{"formula": "D022 TaNi3", "sg": "I4/mmm, No. 139", "xc": "r2SCAN meta-GGA", "cell volume per atom [A^3/atom]": 12.0, "experiment": "volume = 12.26 Å³/atom (diffraction)"}
{"formula": "zinc molybdenum oxide (ZnMo2O7)", "sg": "Pa-3, No. 205", "xc": "r2SCAN meta-GGA", "cell volume per atom [A^3/atom]": 17.6}